DFT results

Calculations on chalcopyrite-type ZnGeP2 ((110)-plane biaxial strain: +1%) with SevenNet-0 (machine-learned potential) yield a volume of 21 Å³ per atom. Measurements on unstrained ZnGeP2 (I-42d) find a volume of 20.05 Å³/atom (diffraction). With r²SCAN, we obtain for Fe2Co3Ge [P-3m1, #164] (-3% uniaxial strain parallel to [0001]) a volume of 11 Å³ per atom. Calculations on Cd3Zn2Se2Te3 [Imm2, #44] ((010)-plane biaxial strain: -1%) with HSE yield a volume of 30 Å³ per atom. With r²SCAN, we obtain for Cd6HgSe3Te4 [R3m, #160] a volume of 32 Å³ per atom. Calculations on Cr2Ni [Fd-3m, #227] with PET-OMat-S (machine-learned potential) yield a volume of 12 Å³ per atom. With GGA-PBEsol, we obtain for Y2GaGe [Amm2, #38] a volume of 23 Å³ per atom. Calculations on HfTiSe3Te [P3m1, #156] with r²SCAN+D3(BJ) yield a volume of 25 Å³ per atom. With HSE12s, we obtain for Hf3TiPd2 [P4mm, #99] ((001)-plane biaxial strain: -2.4%) a volume of 18 Å³ per atom.